At the HSE06 level, N-niobium pentoxide shows a calculated minimum direct band gap of 3.48 eV. Experiment gives Nb2O5 (orthorhombic T-phase, Pbam) a band gap of 3.42 eV (powder, UV-vis spectroscopy).
According to HSE06, hexagonal C6O3N6 (space group #176) has a calculated minimum direct band gap of 5.16 eV.
According to HSE06, Pb2Se5 (space group P1) has a calculated minimum direct band gap of 0.96 eV.
According to HSE06, rhombohedral La3ScO6 (space group #148) has a calculated minimum direct band gap of 5.64 eV.